Calculated properties

Formula, Space group, System, Theory, Remark, Result, expt.
Mg3ZnAl2P2N8, No. 1, -, GGA-PBEsol, doubtful, hole mass (harmonic mean over directions) 1.325 m_e, -
C14H4S12, No. 2, at 2 GPa, HSE06+D3, -, volume 14.0 Å³ per atom, "C14H4S12 (P-1) at ambient pressure: volume = 15.67 Å³/atom (292 K, diffraction)"
NpBr4, I41/amd, "+2.25% biaxial strain in the (100) plane, other dimensions held", optB86b-vdW+U+SOC, -, net moment 0.41 μB per atom, -
BiAs7O12, No. 1, -, rev-vdW-DF2, -, calculated band gap 2.52 eV, -
LaIrSbO6, No. 149, "(0001) biaxial strain, ε = -4.5%", GGA-PBEsol, -, net moment 0.11 μB per atom, -
BaKBiTe3, No. 11, -, r²SCAN, -, density 5.330 g/cm³; mean distance to the nearest neighbour 3.228 Å; lattice constant a 8.359 Å; lattice constant b 4.722 Å; lattice constant c 12.13 Å; β of the conventional cell 90.32 °, -
C3H5N9, P-1, -, PBE0, -, calculated smallest direct gap 5.479 eV, -
AlInS3, No. 160, in the AlInSe3 lattice, TASK, -, calculated smallest direct gap 2.655 eV, -
Ta3W3Ru2, No. 71, -, MACE-MPA-0 (machine-learned potential), -, volume 16.2 Å³ per atom, -
Cr3NiP4, Cc, -, GGA-PBEsol, -, energy of formation -0.59 eV per atom, -
FeIr2Co, No. 59, -, SevenNet-0 (machine-learned potential), -, volume 12.8 Å³ per atom, -
Cd2GeSe4, No. 121, -, GGA-PBEsol, doubtful, hole mass (harmonic mean over directions) 0.297 m_e, -
B4P2BiSb, No. 156, -, PET-OMAD-S (machine-learned potential), -, energy of formation 0.27 eV per atom, -
Ag2Co2TeO6, No. 12, -, r²SCAN, -, calculated band gap 0.40 eV, -
HfNbSe3Te, No. 6, -, rVV10, -, density of states within about 0.4 eV of the Fermi level 0.525 states/eV per atom, -
Mo2Cr3C2, No. 12, -, HSE, -, calculated band gap 0.00 eV, -
SiGe4, R-3m, -, PET-OMat-S (machine-learned potential), -, volume 23.1 Å³ per atom, -
Sr2Zn3Ga4Sn, P-4m2, -, mBEEF, -, calculated band gap 0.00 eV, -
K2MgCl2I2, No. 139, at 2 GPa, MN12-SX, -, onset of strong absorption (10 per μm) 6.351 eV; reflectance at 589 nm 8.450 %; refractive index at 589 nm 1.820; extinction coefficient at 589 nm 0.000; refractive index at 193 nm 2.433; extinction coefficient at 193 nm 0.170, -
CrHfF6, I4/mmm, spins ferromagnetic, PBEsol+SOC, -, net moment 0.50 μB per atom, -
La5ScSb6, No. 12, -, r²SCAN, -, volume 33.7 Å³ per atom, -
In5SbAs4, No. 139, -, r²SCAN, -, volume 24.1 Å³ per atom, -
Ni3Au2AgGa2, No. 38, -, r²SCAN, -, density of states within about 0.2 eV of the Fermi level 0.539 states/eV per atom, -
Au2InGaTe4, No. 121, in the Ag2InGaTe4 lattice, GGA-PBEsol, -, mean distance to the nearest neighbour 2.705 Å; mean distance from the Au site to its 4 nearest neighbours 2.705 Å, -